| formula | symmetry | system | theory | remark | result | measured |
|---|---|---|---|---|---|---|
| tetragonal Hf1 N2 Zr1 | P4/mmm, #123 | - | r2SCAN | doubtful: it includes the strain energy of another functional's geometry | formation energy -1.98 eV per atom | - |
| orthorhombic Al5 As1 P4 | Imm2, #44 | - | SevenNet-l3i5 (machine-learned potential) | - | formation energy -0.62 eV per atom | - |
| cubic Mo2 Ni1 | Fm-3m, #225 | - | PBE | - | volume 15.8 Å³ per atom | - |
| tetragonal Al2 C2 Ti3 Y3 | P4mm, #99 | - | PET-OMat-S (machine-learned potential) | without LO-TO splitting | highest zone-center phonon 683 cm⁻¹ | - |
| rhombohedral Cd1 F4 Sr1 | R-3m, #166 | pressurized to 12 GPa | PBE | - | volume 13.6 Å³ per atom | - |
| orthorhombic B7 N8 Sc1 | Cmm2, #35 | - | rev-vdW-DF2 | - | volume 9.0 Å³ per atom | - |
| monoclinic Cu7 Ni1 | C2/m, #12 | (001)-plane biaxial strain: -1.2% | r2SCAN | - | density of states within about 0.2 eV of the Fermi level 0.363 states/eV per atom | - |
| orthorhombic lithium thiogallate | Amm2, #38 | - | PBEsol | - | formation energy -0.95 eV per atom | - |
| orthorhombic Ba1 Co1 O1 S1 | Cmcm, #63 | under uniaxial strain of +0.75% in the [010] direction | WC | - | density of states within about 0.2 eV of the Fermi level 0.624 states/eV per atom; spin polarisation near the Fermi level -55.08 %; largest spin moment on one atom 2.279 μB | unstrained Ba1 Co1 O1 S1 (orthorhombic, BaZnSO type, Cmcm): ordered moment 3.017 μB (single crystal, for Co, 100 K, neutron Laue diffraction refinement) |
| rhombohedral C2 Ge1 Pb5 | R3m, #160 | - | PBE | - | density of states within about 0.2 eV of the Fermi level 0.324 states/eV per atom | - |
| TiTaSi2 | P-6m2 | +1.12% shear strain between [11-20] and [0001] | r2SCAN | - | density of states within about 0.2 eV of the Fermi level 0.395 states/eV per atom; mean Fermi velocity 7.021 10⁵ m/s; energy relative to the unstrained cell 0.733 meV/atom; shear stress 1.363 GPa | - |
| orthorhombic As1 Ga1 In1 Sb1 | Pmm2, #25 | (100)-plane biaxial strain: -2.4% | PET-MAD-S 1.6 (machine-learned potential) | - | energy relative to the unstrained cell 11.43 meV/atom; mean in-plane stress, positive in tension -2.695 GPa | - |